With PBEsol, we obtain for A15 V$_3$Sb a volume of 14 Å³ per atom. When it is measured, the volume is 15.07 Å³/atom (diffraction).
Calculations on SnTe in Pnma with PET-OMat-S (machine-learned potential) yield a volume of 33 Å³ per atom. Experiment gives SnTe (Fm-3m) a volume of 31.11 Å³/atom (diffraction).
Calculations on Ba$_2$LaTaO$_6$ in R$\bar{3}$, No. 148 with MACE-MPA-0 (machine-learned potential) yield a volume of 17 Å³ per atom.
With PBEsol, we obtain for Sn$_3$Ge$_4$C in P3m1, No. 156 a volume of 24 Å³ per atom.
Calculations on rutile germanium oxide with AM05 yield a volume of 10 Å³ per atom. In the lab, it shows a volume of 9.22 Å³/atom (diffraction).
Calculations on CSi$_3$ in Cm, No. 8 with HISS yield a volume of 14 Å³ per atom.
Calculations on YSc$_3$Hf$_4$Ag$_4$ in Cm, No. 8 with r2SCAN yield a volume of 21 Å³ per atom.
With PBEsol, we obtain for zinc(II) sulfide in P6$_3$mc, No. 186 (-0.5% uniaxial strain along [1-100]) a volume of 19 Å³ per atom. In the lab, unstrained ZnS (16-layer polytype, P63mc) shows a volume of 19.78 Å³/atom (diffraction).